Calculated properties

formula & space group & system & functional & result & observed \\
\hline
zinc-blende CdSe & F-43m & (110) surface, 8.8 Å film & GGA-PBE & IP 5.72 eV & CdSe (phase not stated): ionisation energy = 6.62 eV (single crystal, (110) face, 1x1 surface) \\
SiO$_{2}$ & No. 33 & (010) slab, 10.6 Å thick film & HSE06@PBE & calculated E$_{g}$^dir 5.655 eV & bulk SiO2 (P42/mnm): optical gap = 8.75 eV (single crystal, 290 K, optical absorption threshold) \\